DFT results

We ran PBEsol on GeSb2Se2Te2 (space group Imm2) (at 2 GPa) and found that its calculated band gap is 0.00 eV.
When monoclinic NbTi3O8 (space group C2/m) (under biaxial strain of +1.2% in the (001) plane) is calculated with LAK (remark: doubtful), the D(E) averaged from about 0.4 eV below to about 0.4 eV above EF is 0.360 states/eV per atom.
We ran r2SCAN on L10 TiGa and found that its lowest optical phonon frequency at Γ (imaginary shown as negative) is 202.1 cm-1.
When orthorhombic Ti3Co2NiSi3 (space group Amm2) (+3% strain applied along the [100] axis) is calculated with PET-OMat-S (machine-learned potential), the energy relative to the unstrained structure is 5.611 meV/atom and the uniaxial stress (tension positive) is 4.816 GPa.
We ran PBEsol on tetragonal Pb2ScNbO6 (space group P4/mmm) and found that its calculated band gap is 1.34 eV. As measured, Pb2ScNbO6 (alloy, Pm-3m) has a band gap of 3.2 eV (optical absorption edge).
We ran PBEsol on VCoSi (space group F-43m) (+3% biaxial strain in the (001) plane) (remark: without LO-TO splitting) and found that its ω_max(Γ) is 377 cm-1.
We ran GFN1-xTB (tight binding) on cubic ordered Sn0.875Ge0.125 (space group P-43m) (under biaxial strain of -0.75% in the (110) plane) and found that its energy relative to the unstrained structure is 1.029 meV/atom and its average in-plane normal stress (+ tensile, − compressive) is -0.655 GPa.
When B3 AlAs is calculated with LDA, the calculated band gap is 1.41 eV. In experiments on AlAs (F-43m), the band gap is 2.23 eV.
We ran r2SCAN on tetragonal ZnGa2SiO6 (space group P4/mmm) and found that its atomic volume is 9.8 A^3/atom.
We ran optB88-vdW on weberite-type Y3TaO7 (space group C2221) (+2% strain applied along the [010] axis) and found that its average electron effective mass is 1.14 m₀.
When Mo3Ru6Co (space group P3m1) (-1.5% biaxial strain in the (0001) plane) is calculated with PET-OMat-S (machine-learned potential), the atomic volume is 13.9 A^3/atom.
We ran PBE on monoclinic CdSnO3 (space group Cm) and found that its atomic volume is 13.3 A^3/atom.